crystal & symmetry & system & method & remark & result & experiment \\
\hline
HfGeN2 & P4/mmm & - & PET-MAD-S 1.6 (machine-learned potential) & without LO-TO splitting & highest-frequency Γ mode without LO–TO splitting 424 1/cm & - \\
L10 NiFe & - & - & EAM (force field) & - & energy per atom referenced to the P4mm structure -51.80 meV per atom & - \\
monoclinic NaAgO$_2$ & C2/m, monoclinic & - & GGA-PBEsol & without LO-TO splitting & highest-frequency Γ mode without LO–TO splitting 579 1/cm & - \\
iron(II) iodide & - & two-dimensional crystal, +2.4% equibiaxial in-plane strain & RPBE & - & total magnetic moment per atom 1.33 μB per atom & - \\
HfZrS4 & P-3m1 & +1.6% biaxial strain in the (0001) plane, other dimensions held & LDA & - & calculated band gap E$_g$ 0.64 eV & - \\
cubic Cd$_3$ZnSe$_4$ & P$\bar{4}$3m, cubic & lattice parameters set to Cd$_3$ZnS$_4$ values & GGA-PBE & - & calculated minimum vertical band gap 0.950 eV & - \\
monoclinic Sn$_2$GeSiO$_8$ & Pm, monoclinic & - & GGA-PBE & - & calculated band gap E$_g$ 1.68 eV & - \\
rhombohedral indium sulfide & R$\bar{3}$m, rhombohedral & (0001) biaxial strain, ε = -0.75% & r2SCAN+rVV10 & without LO-TO splitting & highest-frequency Γ mode without LO–TO splitting 302 1/cm & unstrained In2S3 (tetragonal defect spinel, I41/amd): highest zone-centre phonon 367 cm⁻¹ (Raman scattering) \\
PbCdSTe & P4/mmm & at 2 GPa & GGA-PBE & - & ΔV/V -3.986 % & - \\
Sn4SSeTe2 & P2/m, No. 10 & - & r²SCAN & - & V/N 28.7 Å³ per atom & - \\
tetragonal Na$_2$CaNI & P4/mmm, tetragonal & -1.5% uniaxial deformation along [100] & PET-OMat-S (machine-learned potential) & - & energy difference ΔE with respect to the unstrained lattice 0.781 meV per atom; tension-positive uniaxial stress -0.719 GPa & - \\
trigonal Hf$_3$ZrS$_3$Se$_5$ & P3m1, trigonal & (0001) biaxial strain, ε = +1.2% & PBE+D3(BJ) & - & strain along the (0001) plane normal -0.497 % & - \\
Sb2Se2Te & R3m & +1% biaxial strain in the (0001) plane & PET-OMat-S+D3(BJ) (machine-learned potential) & - & V/N 28.3 Å³ per atom & unstrained Sb2Se2Te (R3m): volume 28.79 Å³/atom (diffraction) \\
tetragonal In$_2$NP & P$\bar{4}$m2, tetragonal & - & PBE+D3(BJ) & without LO-TO splitting & highest-frequency Γ mode without LO–TO splitting 431 1/cm & - \\
CsK2ScV2O8 & P-3m1 & -3% uniaxial strain along [11-20] & HSE06 & - & calculated minimum vertical band gap 4.686 eV & - \\
cubic SnSiO$_4$ & F$\bar{4}$3m, cubic & - & HSE06@PBE & - & calculated minimum vertical band gap 4.940 eV & - \\
rhombohedral Ti$_2$TaWCo$_8$ & R3m, rhombohedral & +2% equibiaxial strain in (0001), other strain components zero & GGA-PBE & - & N(E) within ~0.4 eV of E$_F$ 1.587 states/eV per atom; spin polarisation near the Fermi level -14.20 %; highest spin moment of any atom 0.735 μB; average in-plane stress (σ$_{xx}$ + σ$_{yy}$)/2 (tensile > 0) 9.459 GPa & - \\
monoclinic MnPtNi$_2$ & C2/m, monoclinic & - & GGA-PBE & - & total magnetic moment per atom 1.28 μB per atom & - \\
hexagonal SnGe$_3$I$_8$ & P$\bar{6}$m2, hexagonal & - & rev-vdW-DF2 & - & m$_e$* 0.76 m0 & - \\
orthorhombic ScB$_2$As$_3$ & Cmc2$_1$, orthorhombic & under 16 GPa & r²SCAN & - & cell parameter a 3.253 Å; b-axis length 20.51 Å; lattice constant c 5.306 Å; crystal density 5.465 g/cc; mean NN distance 2.094 Å; mean distance between the scandium site and the 4 closest atoms 2.607 Å & - \\
tetragonal PtCu$_3$As$_2$ & P$\bar{4}$m2, tetragonal & - & GGA-PBE & - & N(E) within ~0.2 eV of E$_F$ 0.372 states/eV per atom & - \\
rhombohedral Cr$_2$OSe & R$\bar{3}$m, rhombohedral & - & GGA-PBEsol & - & crystal density 6.131 g/cc; mean NN distance 2.320 Å; cell parameter a 3.339 Å; lattice constant c 16.75 Å; mean distance between the chromium site and the 3 closest atoms 2.253 Å & - \\
CuSe & F-43m & - & GGA-PBEsol & - & V/N 19.8 Å³ per atom & CuSe (P63/mmc): volume 19.31 Å³/atom (diffraction) \\
perovskite potassium nickel trifluoride & - & (001) biaxial strain, ε = +3% & GGA-PBE & - & total magnetic moment per atom 0.00 μB per atom & - \\